{"formula": "CoFe4O8Zn", "sg": "F-43m", "xc": "r2SCAN+U", "remark": "without scattering by spins", "κph,a (300 K, r2SCAN+U BTE) [W m⁻¹ K⁻¹]": 21.39, "r2SCAN+U phonon thermal conductivity in the b direction at 300 K from the Boltzmann transport equation [W m⁻¹ K⁻¹]": 21.39, "r²SCAN+U Boltzmann transport lattice thermal conductivity κ_lat along [001] at 300 K [W m⁻¹ K⁻¹]": 21.39, "r2SCAN+U Boltzmann-transport lattice thermal conductivity κl along the highest-κ direction at 300 K [W m⁻¹ K⁻¹]": 21.39, "directionally averaged isotopically pure lattice thermal conductivity κ_lat at 300 K from the Boltzmann transport equation with r²SCAN+U [W m⁻¹ K⁻¹]": 21.55}
{"formula": "BeCr2O4 (beryllium chromite)", "sg": "Pnma", "xc": "r2SCAN+U", "remark": "without scattering by spins", "κph,a (300 K, r2SCAN+U BTE) [W m⁻¹ K⁻¹]": 40.55, "r2SCAN+U phonon thermal conductivity in the b direction at 300 K from the Boltzmann transport equation [W m⁻¹ K⁻¹]": 49.43, "r²SCAN+U Boltzmann transport lattice thermal conductivity κ_lat along [001] at 300 K [W m⁻¹ K⁻¹]": 53.17, "r2SCAN+U Boltzmann-transport lattice thermal conductivity κl along the highest-κ direction at 300 K [W m⁻¹ K⁻¹]": 53.17, "directionally averaged isotopically pure lattice thermal conductivity κ_lat at 300 K from the Boltzmann transport equation with r²SCAN+U [W m⁻¹ K⁻¹]": 48.49}
{"formula": "orthorhombic copper germanate", "xc": "r2SCAN+U+rVV10", "remark": "without scattering by spins", "κph,a (300 K, r2SCAN+U BTE) [W m⁻¹ K⁻¹]": 5.03, "r2SCAN+U phonon thermal conductivity in the b direction at 300 K from the Boltzmann transport equation [W m⁻¹ K⁻¹]": 20.97, "r²SCAN+U Boltzmann transport lattice thermal conductivity κ_lat along [001] at 300 K [W m⁻¹ K⁻¹]": 3.66, "directionally averaged isotopically pure lattice thermal conductivity κ_lat at 300 K from the Boltzmann transport equation with r²SCAN+U [W m⁻¹ K⁻¹]": 10.04, "r2SCAN+U Boltzmann-transport lattice thermal conductivity κl along the highest-κ direction at 300 K [W m⁻¹ K⁻¹]": 20.97}
{"formula": "CuCrO2 (cuprous chromite)", "sg": "R-3m", "experimental value": "thermal conductivity 5.5 W/(m K) (polycrystal, 300 K)", "xc": "r2SCAN+U", "remark": "without scattering by spins", "κph,a (300 K, r2SCAN+U BTE) [W m⁻¹ K⁻¹]": 62.26, "r2SCAN+U phonon thermal conductivity in the b direction at 300 K from the Boltzmann transport equation [W m⁻¹ K⁻¹]": 62.26, "r²SCAN+U Boltzmann transport lattice thermal conductivity κ_lat along [001] at 300 K [W m⁻¹ K⁻¹]": 73.35, "r2SCAN+U Boltzmann-transport lattice thermal conductivity κl along the highest-κ direction at 300 K [W m⁻¹ K⁻¹]": 73.35, "directionally averaged isotopically pure lattice thermal conductivity κ_lat at 300 K from the Boltzmann transport equation with r²SCAN+U [W m⁻¹ K⁻¹]": 68.13}
{"formula": "spinel CoCr2O4", "sg": "Fd-3m", "xc": "r2SCAN+U", "remark": "without scattering by spins", "κph,a (300 K, r2SCAN+U BTE) [W m⁻¹ K⁻¹]": 54.15, "r2SCAN+U phonon thermal conductivity in the b direction at 300 K from the Boltzmann transport equation [W m⁻¹ K⁻¹]": 54.15, "r²SCAN+U Boltzmann transport lattice thermal conductivity κ_lat along [001] at 300 K [W m⁻¹ K⁻¹]": 54.15, "r2SCAN+U Boltzmann-transport lattice thermal conductivity κl along the highest-κ direction at 300 K [W m⁻¹ K⁻¹]": 54.15, "directionally averaged isotopically pure lattice thermal conductivity κ_lat at 300 K from the Boltzmann transport equation with r²SCAN+U [W m⁻¹ K⁻¹]": 54.59}
{"formula": "LuO4W", "sg": "P2/c", "xc": "r2SCAN+U", "remark": "without scattering by spins", "κph,a (300 K, r2SCAN+U BTE) [W m⁻¹ K⁻¹]": 7.44, "r2SCAN+U phonon thermal conductivity in the b direction at 300 K from the Boltzmann transport equation [W m⁻¹ K⁻¹]": 4.53, "r²SCAN+U Boltzmann transport lattice thermal conductivity κ_lat along [001] at 300 K [W m⁻¹ K⁻¹]": 7.74, "r2SCAN+U Boltzmann-transport lattice thermal conductivity κl along the highest-κ direction at 300 K [W m⁻¹ K⁻¹]": 8.15, "directionally averaged isotopically pure lattice thermal conductivity κ_lat at 300 K from the Boltzmann transport equation with r²SCAN+U [W m⁻¹ K⁻¹]": 6.61}
{"formula": "ZrVCl6", "sg": "P-31c", "xc": "r2SCAN+U+rVV10", "remark": "without scattering by spins", "κph,a (300 K, r2SCAN+U BTE) [W m⁻¹ K⁻¹]": 2.90, "r2SCAN+U phonon thermal conductivity in the b direction at 300 K from the Boltzmann transport equation [W m⁻¹ K⁻¹]": 2.90, "r²SCAN+U Boltzmann transport lattice thermal conductivity κ_lat along [001] at 300 K [W m⁻¹ K⁻¹]": 0.69, "directionally averaged isotopically pure lattice thermal conductivity κ_lat at 300 K from the Boltzmann transport equation with r²SCAN+U [W m⁻¹ K⁻¹]": 2.19, "lattice thermal conductivity κl along the highest-conductivity direction at 300 K, calculated using r²SCAN+U with a dispersion correction [W m⁻¹ K⁻¹]": 2.9}
{"formula": "Fe2P2O7", "sg": "P21/c", "xc": "r2SCAN+U", "remark": "without scattering by spins", "κph,a (300 K, r2SCAN+U BTE) [W m⁻¹ K⁻¹]": 1.59, "r2SCAN+U phonon thermal conductivity in the b direction at 300 K from the Boltzmann transport equation [W m⁻¹ K⁻¹]": 2.12, "r²SCAN+U Boltzmann transport lattice thermal conductivity κ_lat along [001] at 300 K [W m⁻¹ K⁻¹]": 1.37, "r2SCAN+U Boltzmann-transport lattice thermal conductivity κl along the highest-κ direction at 300 K [W m⁻¹ K⁻¹]": 2.12, "directionally averaged isotopically pure lattice thermal conductivity κ_lat at 300 K from the Boltzmann transport equation with r²SCAN+U [W m⁻¹ K⁻¹]": 1.70}
{"formula": "F4NiSn", "sg": "P-1", "xc": "r2SCAN+U", "remark": "without scattering by spins", "κph,a (300 K, r2SCAN+U BTE) [W m⁻¹ K⁻¹]": 1.56, "r2SCAN+U phonon thermal conductivity in the b direction at 300 K from the Boltzmann transport equation [W m⁻¹ K⁻¹]": 1.48, "r²SCAN+U Boltzmann transport lattice thermal conductivity κ_lat along [001] at 300 K [W m⁻¹ K⁻¹]": 1.31, "r2SCAN+U Boltzmann-transport lattice thermal conductivity κl along the highest-κ direction at 300 K [W m⁻¹ K⁻¹]": 1.59, "directionally averaged isotopically pure lattice thermal conductivity κ_lat at 300 K from the Boltzmann transport equation with r²SCAN+U [W m⁻¹ K⁻¹]": 1.41}
{"formula": "tetragonal spinel manganese orthotitanate", "xc": "r2SCAN+U", "remark": "without scattering by spins", "κph,a (300 K, r2SCAN+U BTE) [W m⁻¹ K⁻¹]": 6.91, "r2SCAN+U phonon thermal conductivity in the b direction at 300 K from the Boltzmann transport equation [W m⁻¹ K⁻¹]": 6.91, "r²SCAN+U Boltzmann transport lattice thermal conductivity κ_lat along [001] at 300 K [W m⁻¹ K⁻¹]": 7.29, "r2SCAN+U Boltzmann-transport lattice thermal conductivity κl along the highest-κ direction at 300 K [W m⁻¹ K⁻¹]": 7.29, "directionally averaged isotopically pure lattice thermal conductivity κ_lat at 300 K from the Boltzmann transport equation with r²SCAN+U [W m⁻¹ K⁻¹]": 7.04}
{"formula": "Pr2NiZrO6", "sg": "P21/c", "xc": "r2SCAN+U", "remark": "without scattering by spins", "κph,a (300 K, r2SCAN+U BTE) [W m⁻¹ K⁻¹]": 4.55, "r2SCAN+U phonon thermal conductivity in the b direction at 300 K from the Boltzmann transport equation [W m⁻¹ K⁻¹]": 3.79, "r²SCAN+U Boltzmann transport lattice thermal conductivity κ_lat along [001] at 300 K [W m⁻¹ K⁻¹]": 4.32, "r2SCAN+U Boltzmann-transport lattice thermal conductivity κl along the highest-κ direction at 300 K [W m⁻¹ K⁻¹]": 4.57, "directionally averaged isotopically pure lattice thermal conductivity κ_lat at 300 K from the Boltzmann transport equation with r²SCAN+U [W m⁻¹ K⁻¹]": 4.23}
{"formula": "alpha-quartz-type iron phosphate", "xc": "r2SCAN+U", "remark": "without scattering by spins", "κph,a (300 K, r2SCAN+U BTE) [W m⁻¹ K⁻¹]": 1.36, "r2SCAN+U phonon thermal conductivity in the b direction at 300 K from the Boltzmann transport equation [W m⁻¹ K⁻¹]": 1.36, "r²SCAN+U Boltzmann transport lattice thermal conductivity κ_lat along [001] at 300 K [W m⁻¹ K⁻¹]": 2.31, "r2SCAN+U Boltzmann-transport lattice thermal conductivity κl along the highest-κ direction at 300 K [W m⁻¹ K⁻¹]": 2.31, "directionally averaged isotopically pure lattice thermal conductivity κ_lat at 300 K from the Boltzmann transport equation with r²SCAN+U [W m⁻¹ K⁻¹]": 1.68}
{"formula": "NiO10P2Ti2", "sg": "P2_1/c", "xc": "r2SCAN+U", "remark": "without scattering by spins", "κph,a (300 K, r2SCAN+U BTE) [W m⁻¹ K⁻¹]": 6.34, "r2SCAN+U phonon thermal conductivity in the b direction at 300 K from the Boltzmann transport equation [W m⁻¹ K⁻¹]": 5.76, "r²SCAN+U Boltzmann transport lattice thermal conductivity κ_lat along [001] at 300 K [W m⁻¹ K⁻¹]": 5.53, "r2SCAN+U Boltzmann-transport lattice thermal conductivity κl along the highest-κ direction at 300 K [W m⁻¹ K⁻¹]": 6.95, "directionally averaged isotopically pure lattice thermal conductivity κ_lat at 300 K from the Boltzmann transport equation with r²SCAN+U [W m⁻¹ K⁻¹]": 6.08}
{"formula": "Cr2Li5O10V3", "sg": "P-1", "xc": "r2SCAN+U", "remark": "without scattering by spins", "κph,a (300 K, r2SCAN+U BTE) [W m⁻¹ K⁻¹]": 8.28, "r2SCAN+U phonon thermal conductivity in the b direction at 300 K from the Boltzmann transport equation [W m⁻¹ K⁻¹]": 8.99, "r²SCAN+U Boltzmann transport lattice thermal conductivity κ_lat along [001] at 300 K [W m⁻¹ K⁻¹]": 9.04, "r2SCAN+U Boltzmann-transport lattice thermal conductivity κl along the highest-κ direction at 300 K [W m⁻¹ K⁻¹]": 9.13, "directionally averaged isotopically pure lattice thermal conductivity κ_lat at 300 K from the Boltzmann transport equation with r²SCAN+U [W m⁻¹ K⁻¹]": 8.72}
{"formula": "MoO2Sc", "sg": "C2/c", "xc": "r2SCAN+U", "remark": "without scattering by spins", "κph,a (300 K, r2SCAN+U BTE) [W m⁻¹ K⁻¹]": 27.44, "r2SCAN+U phonon thermal conductivity in the b direction at 300 K from the Boltzmann transport equation [W m⁻¹ K⁻¹]": 20.27, "r²SCAN+U Boltzmann transport lattice thermal conductivity κ_lat along [001] at 300 K [W m⁻¹ K⁻¹]": 21.42, "r2SCAN+U Boltzmann-transport lattice thermal conductivity κl along the highest-κ direction at 300 K [W m⁻¹ K⁻¹]": 27.89, "directionally averaged isotopically pure lattice thermal conductivity κ_lat at 300 K from the Boltzmann transport equation with r²SCAN+U [W m⁻¹ K⁻¹]": 24.63}
{"formula": "rosiaite-type manganese antimonate", "xc": "r2SCAN+U", "remark": "without scattering by spins", "κph,a (300 K, r2SCAN+U BTE) [W m⁻¹ K⁻¹]": 12.56, "r2SCAN+U phonon thermal conductivity in the b direction at 300 K from the Boltzmann transport equation [W m⁻¹ K⁻¹]": 12.56, "r²SCAN+U Boltzmann transport lattice thermal conductivity κ_lat along [001] at 300 K [W m⁻¹ K⁻¹]": 6.05, "r2SCAN+U Boltzmann-transport lattice thermal conductivity κl along the highest-κ direction at 300 K [W m⁻¹ K⁻¹]": 12.56, "directionally averaged isotopically pure lattice thermal conductivity κ_lat at 300 K from the Boltzmann transport equation with r²SCAN+U [W m⁻¹ K⁻¹]": 10.44}
{"formula": "chromium vanadate-III", "xc": "r2SCAN+U", "remark": "without scattering by spins", "κph,a (300 K, r2SCAN+U BTE) [W m⁻¹ K⁻¹]": 29.21, "r2SCAN+U phonon thermal conductivity in the b direction at 300 K from the Boltzmann transport equation [W m⁻¹ K⁻¹]": 26.45, "r²SCAN+U Boltzmann transport lattice thermal conductivity κ_lat along [001] at 300 K [W m⁻¹ K⁻¹]": 29.07, "r2SCAN+U Boltzmann-transport lattice thermal conductivity κl along the highest-κ direction at 300 K [W m⁻¹ K⁻¹]": 29.21, "directionally averaged isotopically pure lattice thermal conductivity κ_lat at 300 K from the Boltzmann transport equation with r²SCAN+U [W m⁻¹ K⁻¹]": 28.39}
{"formula": "CoCu2O5Si", "sg": "C2/m", "xc": "r2SCAN+U", "remark": "without scattering by spins", "κph,a (300 K, r2SCAN+U BTE) [W m⁻¹ K⁻¹]": 4.76, "r2SCAN+U phonon thermal conductivity in the b direction at 300 K from the Boltzmann transport equation [W m⁻¹ K⁻¹]": 4.19, "r²SCAN+U Boltzmann transport lattice thermal conductivity κ_lat along [001] at 300 K [W m⁻¹ K⁻¹]": 6.98, "r2SCAN+U Boltzmann-transport lattice thermal conductivity κl along the highest-κ direction at 300 K [W m⁻¹ K⁻¹]": 7.28, "directionally averaged isotopically pure lattice thermal conductivity κ_lat at 300 K from the Boltzmann transport equation with r²SCAN+U [W m⁻¹ K⁻¹]": 4.69}
{"formula": "BaCu3O4", "sg": "Cmmm", "xc": "r2SCAN+U", "remark": "without scattering by spins", "κph,a (300 K, r2SCAN+U BTE) [W m⁻¹ K⁻¹]": 7.05, "r2SCAN+U phonon thermal conductivity in the b direction at 300 K from the Boltzmann transport equation [W m⁻¹ K⁻¹]": 6.73, "r²SCAN+U Boltzmann transport lattice thermal conductivity κ_lat along [001] at 300 K [W m⁻¹ K⁻¹]": 2.82, "r2SCAN+U Boltzmann-transport lattice thermal conductivity κl along the highest-κ direction at 300 K [W m⁻¹ K⁻¹]": 7.05, "directionally averaged isotopically pure lattice thermal conductivity κ_lat at 300 K from the Boltzmann transport equation with r²SCAN+U [W m⁻¹ K⁻¹]": 5.57}
{"formula": "CuGdO8W2", "sg": "P-1", "xc": "r2SCAN+U", "remark": "without scattering by spins", "κph,a (300 K, r2SCAN+U BTE) [W m⁻¹ K⁻¹]": 1.06, "r2SCAN+U phonon thermal conductivity in the b direction at 300 K from the Boltzmann transport equation [W m⁻¹ K⁻¹]": 1.24, "r²SCAN+U Boltzmann transport lattice thermal conductivity κ_lat along [001] at 300 K [W m⁻¹ K⁻¹]": 1.12, "r2SCAN+U Boltzmann-transport lattice thermal conductivity κl along the highest-κ direction at 300 K [W m⁻¹ K⁻¹]": 1.29, "directionally averaged isotopically pure lattice thermal conductivity κ_lat at 300 K from the Boltzmann transport equation with r²SCAN+U [W m⁻¹ K⁻¹]": 1.15}
{"formula": "La3VO6", "sg": "Cmc21", "xc": "r2SCAN+U", "remark": "without scattering by spins", "κph,a (300 K, r2SCAN+U BTE) [W m⁻¹ K⁻¹]": 2.54, "r2SCAN+U phonon thermal conductivity in the b direction at 300 K from the Boltzmann transport equation [W m⁻¹ K⁻¹]": 2.13, "r²SCAN+U Boltzmann transport lattice thermal conductivity κ_lat along [001] at 300 K [W m⁻¹ K⁻¹]": 3.36, "r2SCAN+U Boltzmann-transport lattice thermal conductivity κl along the highest-κ direction at 300 K [W m⁻¹ K⁻¹]": 3.36, "directionally averaged isotopically pure lattice thermal conductivity κ_lat at 300 K from the Boltzmann transport equation with r²SCAN+U [W m⁻¹ K⁻¹]": 2.68}
{"formula": "CoMgO2", "sg": "P2_1/m", "xc": "r2SCAN+U", "remark": "without scattering by spins", "κph,a (300 K, r2SCAN+U BTE) [W m⁻¹ K⁻¹]": 12.55, "r2SCAN+U phonon thermal conductivity in the b direction at 300 K from the Boltzmann transport equation [W m⁻¹ K⁻¹]": 17.90, "r²SCAN+U Boltzmann transport lattice thermal conductivity κ_lat along [001] at 300 K [W m⁻¹ K⁻¹]": 13.28, "r2SCAN+U Boltzmann-transport lattice thermal conductivity κl along the highest-κ direction at 300 K [W m⁻¹ K⁻¹]": 17.90, "directionally averaged isotopically pure lattice thermal conductivity κ_lat at 300 K from the Boltzmann transport equation with r²SCAN+U [W m⁻¹ K⁻¹]": 14.65}
{"formula": "MgFeVMo3O14", "sg": "P21", "xc": "r2SCAN+U", "remark": "without scattering by spins", "κph,a (300 K, r2SCAN+U BTE) [W m⁻¹ K⁻¹]": 1.00, "r2SCAN+U phonon thermal conductivity in the b direction at 300 K from the Boltzmann transport equation [W m⁻¹ K⁻¹]": 1.29, "r²SCAN+U Boltzmann transport lattice thermal conductivity κ_lat along [001] at 300 K [W m⁻¹ K⁻¹]": 0.95, "r2SCAN+U Boltzmann-transport lattice thermal conductivity κl along the highest-κ direction at 300 K [W m⁻¹ K⁻¹]": 1.29, "directionally averaged isotopically pure lattice thermal conductivity κ_lat at 300 K from the Boltzmann transport equation with r²SCAN+U [W m⁻¹ K⁻¹]": 1.13}
{"formula": "AlCrW2O8", "sg": "P2/c", "xc": "r2SCAN+U", "remark": "without scattering by spins", "κph,a (300 K, r2SCAN+U BTE) [W m⁻¹ K⁻¹]": 10.98, "r2SCAN+U phonon thermal conductivity in the b direction at 300 K from the Boltzmann transport equation [W m⁻¹ K⁻¹]": 9.12, "r²SCAN+U Boltzmann transport lattice thermal conductivity κ_lat along [001] at 300 K [W m⁻¹ K⁻¹]": 9.81, "r2SCAN+U Boltzmann-transport lattice thermal conductivity κl along the highest-κ direction at 300 K [W m⁻¹ K⁻¹]": 11.07, "directionally averaged isotopically pure lattice thermal conductivity κ_lat at 300 K from the Boltzmann transport equation with r²SCAN+U [W m⁻¹ K⁻¹]": 9.78}
{"formula": "MnVO4", "sg": "Imma", "xc": "r2SCAN+U+rVV10", "remark": "without scattering by spins", "κph,a (300 K, r2SCAN+U BTE) [W m⁻¹ K⁻¹]": 20.63, "r2SCAN+U phonon thermal conductivity in the b direction at 300 K from the Boltzmann transport equation [W m⁻¹ K⁻¹]": 16.65, "r²SCAN+U Boltzmann transport lattice thermal conductivity κ_lat along [001] at 300 K [W m⁻¹ K⁻¹]": 5.57, "directionally averaged isotopically pure lattice thermal conductivity κ_lat at 300 K from the Boltzmann transport equation with r²SCAN+U [W m⁻¹ K⁻¹]": 14.30, "r2SCAN+U Boltzmann-transport lattice thermal conductivity κl along the highest-κ direction at 300 K [W m⁻¹ K⁻¹]": 20.63}
{"formula": "CrF3 (chromium(III) fluoride)", "sg": "R-3c", "xc": "r2SCAN+U", "remark": "without scattering by spins", "κph,a (300 K, r2SCAN+U BTE) [W m⁻¹ K⁻¹]": 15.73, "r2SCAN+U phonon thermal conductivity in the b direction at 300 K from the Boltzmann transport equation [W m⁻¹ K⁻¹]": 15.73, "r²SCAN+U Boltzmann transport lattice thermal conductivity κ_lat along [001] at 300 K [W m⁻¹ K⁻¹]": 26.50, "r2SCAN+U Boltzmann-transport lattice thermal conductivity κl along the highest-κ direction at 300 K [W m⁻¹ K⁻¹]": 26.50, "directionally averaged isotopically pure lattice thermal conductivity κ_lat at 300 K from the Boltzmann transport equation with r²SCAN+U [W m⁻¹ K⁻¹]": 19.36}
{"formula": "CuCr2O4", "sg": "I41/amd", "xc": "r2SCAN+U", "remark": "without scattering by spins", "κph,a (300 K, r2SCAN+U BTE) [W m⁻¹ K⁻¹]": 6.66, "r2SCAN+U phonon thermal conductivity in the b direction at 300 K from the Boltzmann transport equation [W m⁻¹ K⁻¹]": 6.66, "r²SCAN+U Boltzmann transport lattice thermal conductivity κ_lat along [001] at 300 K [W m⁻¹ K⁻¹]": 6.14, "r2SCAN+U Boltzmann-transport lattice thermal conductivity κl along the highest-κ direction at 300 K [W m⁻¹ K⁻¹]": 6.66, "directionally averaged isotopically pure lattice thermal conductivity κ_lat at 300 K from the Boltzmann transport equation with r²SCAN+U [W m⁻¹ K⁻¹]": 6.52}
{"formula": "VOCl (vanadium(III) oxychloride)", "sg": "Pmmn", "xc": "r2SCAN+U+rVV10", "remark": "without scattering by spins", "κph,a (300 K, r2SCAN+U BTE) [W m⁻¹ K⁻¹]": 23.62, "r2SCAN+U phonon thermal conductivity in the b direction at 300 K from the Boltzmann transport equation [W m⁻¹ K⁻¹]": 20.62, "r²SCAN+U Boltzmann transport lattice thermal conductivity κ_lat along [001] at 300 K [W m⁻¹ K⁻¹]": 1.58, "directionally averaged isotopically pure lattice thermal conductivity κ_lat at 300 K from the Boltzmann transport equation with r²SCAN+U [W m⁻¹ K⁻¹]": 15.54, "lattice thermal conductivity κl along the highest-conductivity direction at 300 K, calculated using r²SCAN+U with a dispersion correction [W m⁻¹ K⁻¹]": 23.6}
{"formula": "BaHo2NiO5", "sg": "Immm", "xc": "r2SCAN+U", "remark": "without scattering by spins", "κph,a (300 K, r2SCAN+U BTE) [W m⁻¹ K⁻¹]": 4.03, "r2SCAN+U phonon thermal conductivity in the b direction at 300 K from the Boltzmann transport equation [W m⁻¹ K⁻¹]": 3.58, "r²SCAN+U Boltzmann transport lattice thermal conductivity κ_lat along [001] at 300 K [W m⁻¹ K⁻¹]": 2.78, "r2SCAN+U Boltzmann-transport lattice thermal conductivity κl along the highest-κ direction at 300 K [W m⁻¹ K⁻¹]": 4.03, "directionally averaged isotopically pure lattice thermal conductivity κ_lat at 300 K from the Boltzmann transport equation with r²SCAN+U [W m⁻¹ K⁻¹]": 3.47}
{"formula": "NiO3Ta", "sg": "P-1", "xc": "r2SCAN+U", "remark": "without scattering by spins", "κph,a (300 K, r2SCAN+U BTE) [W m⁻¹ K⁻¹]": 9.28, "r2SCAN+U phonon thermal conductivity in the b direction at 300 K from the Boltzmann transport equation [W m⁻¹ K⁻¹]": 8.79, "r²SCAN+U Boltzmann transport lattice thermal conductivity κ_lat along [001] at 300 K [W m⁻¹ K⁻¹]": 8.90, "r2SCAN+U Boltzmann-transport lattice thermal conductivity κl along the highest-κ direction at 300 K [W m⁻¹ K⁻¹]": 9.89, "directionally averaged isotopically pure lattice thermal conductivity κ_lat at 300 K from the Boltzmann transport equation with r²SCAN+U [W m⁻¹ K⁻¹]": 9.02}
{"formula": "CuO9Se3Sr2", "sg": "P-1", "xc": "r2SCAN+U", "remark": "without scattering by spins", "κph,a (300 K, r2SCAN+U BTE) [W m⁻¹ K⁻¹]": 1.40, "r2SCAN+U phonon thermal conductivity in the b direction at 300 K from the Boltzmann transport equation [W m⁻¹ K⁻¹]": 1.24, "r²SCAN+U Boltzmann transport lattice thermal conductivity κ_lat along [001] at 300 K [W m⁻¹ K⁻¹]": 1.51, "r2SCAN+U Boltzmann-transport lattice thermal conductivity κl along the highest-κ direction at 300 K [W m⁻¹ K⁻¹]": 1.59, "directionally averaged isotopically pure lattice thermal conductivity κ_lat at 300 K from the Boltzmann transport equation with r²SCAN+U [W m⁻¹ K⁻¹]": 1.39}
{"formula": "BaCrO6Te", "sg": "C2", "xc": "r2SCAN+U", "remark": "without scattering by spins", "κph,a (300 K, r2SCAN+U BTE) [W m⁻¹ K⁻¹]": 4.10, "r2SCAN+U phonon thermal conductivity in the b direction at 300 K from the Boltzmann transport equation [W m⁻¹ K⁻¹]": 4.03, "r²SCAN+U Boltzmann transport lattice thermal conductivity κ_lat along [001] at 300 K [W m⁻¹ K⁻¹]": 2.30, "r2SCAN+U Boltzmann-transport lattice thermal conductivity κl along the highest-κ direction at 300 K [W m⁻¹ K⁻¹]": 4.11, "directionally averaged isotopically pure lattice thermal conductivity κ_lat at 300 K from the Boltzmann transport equation with r²SCAN+U [W m⁻¹ K⁻¹]": 3.49}